Mo₆SiAs (space group Pm-3, No. 200) | MACE-MPA-0 (machine-learned potential) | longitudinal sound velocity vl (polycrystalline): 6.323 km s⁻¹ | polycrystalline transverse sound velocity: 2.812 km s⁻¹ | Debye temperature from elastic wave velocities: 382.1 K
In3P2As (space group C2221) | PBEsol+D3 | longitudinal sound velocity vl (polycrystalline): 4.505 km s⁻¹ | polycrystalline transverse sound velocity: 2.396 km s⁻¹ | Debye temperature from elastic wave velocities: 268.0 K
2H-AlP | GGA-PBEsol | longitudinal sound velocity vl (polycrystalline): 7.867 km s⁻¹ | polycrystalline transverse sound velocity: 4.324 km s⁻¹ | Debye temperature from elastic wave velocities: 524.6 K; vs experiment: AlP (F-43m): Debye temperature = 687 K (300 K)
zinc blende SiGe | optB88-vdW | longitudinal sound velocity vl (polycrystalline): 6.213 km s⁻¹ | polycrystalline transverse sound velocity: 3.851 km s⁻¹ | Debye temperature from elastic wave velocities: 450.0 K
Sc3BSn (space group Pm-3m) | GGA-PBE | longitudinal sound velocity vl (polycrystalline): 6.350 km s⁻¹ | polycrystalline transverse sound velocity: 3.980 km s⁻¹ | Debye temperature from elastic wave velocities: 479.1 K
MgPt₂ (space group Fd-3m, No. 227) | PET-OMAD-S (machine-learned potential) | longitudinal sound velocity vl (polycrystalline): 4.475 km s⁻¹ | polycrystalline transverse sound velocity: 2.353 km s⁻¹ | Debye temperature from elastic wave velocities: 305.4 K
cubic GeSe | GGA-PBEsol | longitudinal sound velocity vl (polycrystalline): 4.790 km s⁻¹ | polycrystalline transverse sound velocity: 2.930 km s⁻¹ | Debye temperature from elastic wave velocities: 346.7 K
L12 Fe₃Pt (space group Pm-3m, No. 221) | PET-OMat-S (machine-learned potential) | longitudinal sound velocity vl (polycrystalline): 4.002 km s⁻¹ | polycrystalline transverse sound velocity: 1.825 km s⁻¹ | Debye temperature from elastic wave velocities: 260.1 K
HgTe (space group F-43m, No. 216) | PET-MAD-S 1.6+D3(BJ) (machine-learned potential) | longitudinal sound velocity vl (polycrystalline): 2.582 km s⁻¹ | polycrystalline transverse sound velocity: 1.045 km s⁻¹ | Debye temperature from elastic wave velocities: 107.8 K; vs experiment: longitudinal speed of sound = 2.76 km/s (298 K), Debye temperature = 141 K (from elastic constants, from ultrasonic elastic constants)
RuGe (space group Pm-3m, No. 221) | GGA-PBE | longitudinal sound velocity vl (polycrystalline): 5.461 km s⁻¹ | polycrystalline transverse sound velocity: 2.638 km s⁻¹ | Debye temperature from elastic wave velocities: 366.5 K
TiCo₂Be (space group Fm-3m, No. 225) | SevenNet-0 (machine-learned potential) | longitudinal sound velocity vl (polycrystalline): 6.350 km s⁻¹ | polycrystalline transverse sound velocity: 3.291 km s⁻¹ | Debye temperature from elastic wave velocities: 494.1 K
LiIn (space group Pm-3m, No. 221) | PET-OMat-S (machine-learned potential) | longitudinal sound velocity vl (polycrystalline): 3.261 km s⁻¹ | polycrystalline transverse sound velocity: 1.914 km s⁻¹ | Debye temperature from elastic wave velocities: 233.7 K
NbVW₂ (space group Cm, No. 8) | GGA-PBE | longitudinal sound velocity vl (polycrystalline): 5.005 km s⁻¹ | polycrystalline transverse sound velocity: 2.345 km s⁻¹ | Debye temperature from elastic wave velocities: 312.5 K
Cr₆CdGe (space group Pm-3, No. 200) | MACE-MPA-0 (machine-learned potential) | longitudinal sound velocity vl (polycrystalline): 5.838 km s⁻¹ | polycrystalline transverse sound velocity: 2.905 km s⁻¹ | Debye temperature from elastic wave velocities: 413.9 K
PdTe₂ (space group Pa-3, No. 205) | rVV10 | longitudinal sound velocity vl (polycrystalline): 3.602 km s⁻¹ | polycrystalline transverse sound velocity: 1.704 km s⁻¹ | Debye temperature from elastic wave velocities: 193.1 K; vs experiment: PdTe2 (trigonal CdI2 type, P-3m1): Debye temperature = 202 K (single crystal, calorimetric, thermal relaxation calorimetry)
cubic SrMoO₃ | PET-MAD-S 1.6 (machine-learned potential) | longitudinal sound velocity vl (polycrystalline): 6.697 km s⁻¹ | polycrystalline transverse sound velocity: 3.545 km s⁻¹ | Debye temperature from elastic wave velocities: 508.1 K; vs experiment: Debye temperature = 510 K (polycrystal, 89% dense, from elastic constants, ultrasonic pulse-echo sound speeds)
cubic perovskite PbSnO3 (space group Pm-3m) | GGA-PBE | longitudinal sound velocity vl (polycrystalline): 5.346 km s⁻¹ | polycrystalline transverse sound velocity: 3.010 km s⁻¹ | Debye temperature from elastic wave velocities: 412.9 K
cubic perovskite SrSnO₃ | rigid-ion Morse (force field) | longitudinal sound velocity vl (polycrystalline): 6.671 km s⁻¹ | polycrystalline transverse sound velocity: 3.850 km s⁻¹ | Debye temperature from elastic wave velocities: 534.9 K
omega-phase Ti | r²SCAN | longitudinal sound velocity vl (polycrystalline): 6.698 km s⁻¹ | polycrystalline transverse sound velocity: 3.833 km s⁻¹ | Debye temperature from elastic wave velocities: 493.1 K; vs experiment: Ti (P63/mmc): longitudinal speed of sound = 6.07 km/s (polycrystal, 295 K), transverse speed of sound = 3.11 km/s (polycrystal, 293 K); Ti (phase not stated): Debye temperature = 420 K (mostly from low-temperature calorimetry)
W₂Pt (space group Fm-3m, No. 225) | EAM (force field) | longitudinal sound velocity vl (polycrystalline): 3.924 km s⁻¹ | polycrystalline transverse sound velocity: 1.397 km s⁻¹ | Debye temperature from elastic wave velocities: 176.7 K
rock salt SnSe (space group Fm-3m, No. 225) | GGA-PBE | longitudinal sound velocity vl (polycrystalline): 3.838 km s⁻¹ | polycrystalline transverse sound velocity: 2.211 km s⁻¹ | Debye temperature from elastic wave velocities: 241.2 K; vs experiment: SnSe (Pnma): transverse speed of sound = 1250 m/s (ultrasonic pulse echo), Debye temperature = 142 K (single crystal, 300 K, from elastic constants, from sound velocities along b, ultrasonic pulse-echo); SnSe (α, Pnma): longitudinal speed of sound = 2717 m/s
Sc3AlSi (space group Pm-3m) | GGA-PBE | longitudinal sound velocity vl (polycrystalline): 6.716 km s⁻¹ | polycrystalline transverse sound velocity: 3.972 km s⁻¹ | Debye temperature from elastic wave velocities: 450.6 K
cubic perovskite CsCaBr₃ | CHGNet 0.3.0 (machine-learned potential) | longitudinal sound velocity vl (polycrystalline): 2.671 km s⁻¹ | polycrystalline transverse sound velocity: 1.266 km s⁻¹ | Debye temperature from elastic wave velocities: 125.5 K
TiNiGe half-Heusler | SevenNet-0+D3(BJ) (machine-learned potential) | longitudinal sound velocity vl (polycrystalline): 5.552 km s⁻¹ | polycrystalline transverse sound velocity: 2.260 km s⁻¹ | Debye temperature from elastic wave velocities: 310.6 K